## Ba2SrNa in Cmm2, using the Ba2SrCa cell parameters
GGA-PBEsol results
density of states within about 0.2 eV of the Fermi energy: 1.106 states/eV per atom
orientationally averaged unscreened plasma frequency: 2.582 eV
(ρλ)_avg over directions: 27.42 10⁻¹⁶ Ω m²

## CaMn2P2 in P-3m1, +1.5% [0001] uniaxial strain, lateral dimensions fixed
DFT-LDA results
density of states within about 0.2 eV of the Fermi energy: 0.740 states/eV per atom
spin polarisation of the electronic states near the Fermi level: 10.71 %
largest atomic spin magnetic moment: 2.006 μ_B
expt.: CaMn2P2 (P-3m1): ordered moment = 4.2 μB (for Mn, give or take 0.5, at a low temperature, by neutron diffraction, on a single crystal)

## TiSi2 in P6422
DFT-LDA results
density of states within about 0.2 eV of the Fermi energy: 0.399 states/eV per atom

## Hf2BTe in R-3m
LDA (VWN) results
density of states within about 0.2 eV of the Fermi energy: 0.433 states/eV per atom
average electron speed at the Fermi level: 5.031 10⁵ m/s

## RuPt7 in Fm-3m
TM results
density of states within about 0.2 eV of the Fermi energy: 1.579 states/eV per atom

## Ti4CAs2N in P-3m1, using the Ti4CSb2N cell parameters
r²SCAN results
density of states within about 0.2 eV of the Fermi energy: 0.557 states/eV per atom

## Au2CdGeSe2Te2 in Fmm2
DFT-LDA results
density of states within about 0.2 eV of the Fermi energy: 0.138 states/eV per atom

## Co2RuSn in Fm-3m
WC results
density of states within about 0.2 eV of the Fermi energy: 1.340 states/eV per atom
average electron speed at the Fermi level: 2.307 10⁵ m/s
spin polarisation of the electronic states near the Fermi level: -62.10 %
largest atomic spin magnetic moment: 1.450 μ_B

## Ta2Fe3Mn in R-3m
r²SCAN results
density of states within about 0.2 eV of the Fermi energy: 0.776 states/eV per atom
spin polarisation of the electronic states near the Fermi level: 15.33 %
largest atomic spin magnetic moment: 2.280 μ_B

## RhPt3Zn4 in P4/mmm, strained +3% in shear between [100] and [001]
r²SCAN results
density of states within about 0.2 eV of the Fermi energy: 0.196 states/eV per atom
strain energy per atom: 4.076 meV/atom
shear stress τ: 3.135 GPa

## LaRu2GeP in I4mm, +2% biaxial (001) strain at constant perpendicular cell length
r2SCAN+D3(BJ)-ATM results
density of states within about 0.2 eV of the Fermi energy: 0.407 states/eV per atom
strain energy per atom: 16.80 meV/atom
average in-plane normal stress (+ tensile, − compressive): 7.280 GPa

## Sn2CGe in P63mc, (10-10)-plane biaxial strain: -1.2%
r²SCAN results
density of states within about 0.2 eV of the Fermi energy: 0.156 states/eV per atom
strain energy per atom: 3.215 meV/atom
average in-plane normal stress (+ tensile, − compressive): -1.992 GPa